formula, space group, case, method, volume [Å^3/atom], experimental value
In2Ga3Al3N8, No. 6, +1% biaxial strain parallel to (100), PET-OMAD-S (machine-learned potential), 12, -
TiMoN2, P4/mmm, -, PET-OMAD-S (machine-learned potential), 10, -
B2 osmium monosilicide, -, -, PET-OMat-S (machine-learned potential), 13, OsSi (P213): volume = 13.22 Å³/atom (diffraction)
Sc2GaBi3, No. 187, -, DFT-PBE, 29, -